{"formula": "Ag2CdIn2Sn", "sg": "R3m", "xc": "r2SCAN+rVV10", "enthalpy of formation [eV atom⁻¹]": 0.00}
{"formula": "In2SbP", "sg": "I-42d", "case": "(110) face", "xc": "HSE06, as a correction to r2SCAN+rVV10", "HSE06 ionization potential of the most stable surface [eV]": 5.10, "electron affinity (EA) from the HSE06 hybrid functional [eV]": 4.11}
{"formula": "defect chalcopyrite CdAl2S4", "sg": "I-4", "xc": "r²SCAN", "bulk modulus B0 [GPa]": 44, "expt.": "bulk modulus 44.6 GPa (powder, high-pressure X-ray diffraction)"}
{"formula": "CaAgBi2", "sg": "P4/nmm", "xc": "r2SCAN+rVV10", "ρ_calc [g/cm³]": 8.80, "energy above the lowest-energy combination of other phases [meV atom⁻¹]": 43, "E_coh per atom [eV atom⁻¹]": 3.06, "density of states at the Fermi energy [per eV per atom]": 0.44}
{"formula": "Mg16InGa7P8N32", "sg": "Cm", "xc": "r2SCANh", "enthalpy of formation [eV atom⁻¹]": -0.97}
{"formula": "Li8Hg", "sg": "I4/mmm", "xc": "r²SCAN", "volume [Å³ per atom]": 19.1}
{"formula": "Zr4SiN2", "sg": "Cmcm", "xc": "r²SCAN", "enthalpy of formation [eV atom⁻¹]": -1.42}
{"formula": "Ni3CuN", "sg": "Pm-3m", "xc": "r²SCAN", "largest local moment [Bohr magnetons]": 0.31, "magnetisation μ0M [T]": 0.23, "abs((N_↑ − N_↓)/(N_↑ + N_↓)) at EF [%]": 43, "min(E_non-FM) − EFM [meV per magnetic atom]": 9}